First-principles data

| compound | symmetry | system | experiment | method | volume [Å3/atom] |
|---|---|---|---|---|---|
| Cu2As | P4/nmm | - | volume = 14.21 Å³/atom (diffraction) | r2SCAN meta-GGA | 14.0 |
| triclinic Cu5Cr2O10 | No. 2 | - | - | r2SCAN meta-GGA | 12.0 |
| Ba6IrIn | C2/m | - | - | r2SCAN+rVV10 | 51.8 |
| hexagonal Hf2Ni12P7 | No. 174 | - | - | r2SCAN meta-GGA | 11.7 |
| tetragonal Hf4ZrC4 | No. 87 | - | - | r2SCAN meta-GGA | 14.0 |
| Sr6RhN | C2/m | - | - | r2SCAN+rVV10 | 37.3 |
| rhombohedral Pd3PtSe8 | No. 166 | - | - | r2SCAN+rVV10 | 22.1 |
| V0.75Ti0.25O2 | No. 62 | random mixed crystal | - | r2SCAN+U | 10.9 |
| AlGaP (75.4% Al) | No. 216 | random mixed crystal | - | r2SCAN meta-GGA | 20.5 |
| monoclinic yttrium metaphosphate | No. 11 | - | volume = 14.33 Å³/atom (diffraction) | r2SCAN meta-GGA | 14.4 |
| zinc oxide | - | - | volume = 11.90 Å³/atom (293 K, diffraction) | r2SCAN meta-GGA | 11.8 |
| (V0.625In0.375)2O3 | No. 15 | random mixed crystal | - | r2SCAN+U | 11.2 |